Crystal & Space group & measured & Theory & Calculated E$_g$ [eV] \\
\hline
Sc4GeAs2P & P2/m & - & DFT-r2SCAN & 0.00 \\
LiCuMnCl$_4$ & Imma, No. 74 & - & DFT-HSE06 & 3.80 \\
VSe$_2$ & P6$_3$/mmc, No. 194 & - & DFT-HSE06 & 0.00 \\
low-cristobalite GaPO$_4$ & - & GaPO4 (P3121): band gap 7.1 eV & GW (G0W0 from r2SCAN) & 8.38 \\
Cs$_2$CeCd$_3$F$_{12}$ & R$\bar{3}$m, No. 166 & - & DFT-HSE06 & 2.96 \\
K2UTe2Se & C2/m & - & DFT-HSE06 & 1.95 \\
Y2CuGe3 & Fmmm & - & DFT-r2SCAN & 0.00 \\
CsAs & P$\bar{6}$2m, No. 189 & - & DFT-HSE06 & 1.20 \\
C$_6$H$_4$ClNO$_3$ & P2$_1$/c, No. 14 & - & DFT-HSE06 & 3.84 \\
Co4AlS8 & F-43m & - & DFT-HSE06 & 0.00 \\
CuPtF$_6$ & Cc, No. 9 & - & DFT-HSE06 & 3.62 \\
RbLaPd2H6 & C2/c & - & DFT-r2SCAN & 1.11 \\
Ca$_4$Sb$_6$O$_{19}$ & I23, No. 197 & - & DFT-HSE06 & 4.22 \\
Co$_5$PdS$_8$ & F$\bar{4}$3m, No. 216 & - & DFT-HSE06 & 0.00 \\
ScNb$_5$Ru$_6$ & P2/m, No. 10 & - & DFT-r2SCAN & 0.00 \\
Ag$_2$MnF$_5$ & C2/c, No. 15 & - & DFT-HSE06 & 3.63 \\
BaPb2O2Te & P21/m & - & DFT-HSE06 & 2.18 \\
W$_3$MoTe$_4$Se$_4$ & P3m1, No. 156 & - & DFT-HSE06 & 0.90 \\
Fr$_3$ICl$_2$ & P$\bar{3}$m1, No. 164 & - & DFT-HSE06 & 4.54 \\
CaInUCl$_6$ & P$\bar{3}$1c, No. 163 & - & DFT-HSE06 & 3.06 \\
C$_{14}$H$_{18}$Cl$_4$ & P2$_1$/c, No. 14 & - & DFT-HSE06 & 5.36 \\
Rb$_2$HgTe$_2$ & Ibam, No. 72 & - & DFT-HSE06 & 2.06 \\
CaMg2Bi2 & P-3m1 & - & DFT-HSE06 & 1.12 \\
Na$_2$CeUSe$_4$ & P2/m, No. 10 & - & DFT-HSE06 & 1.17 \\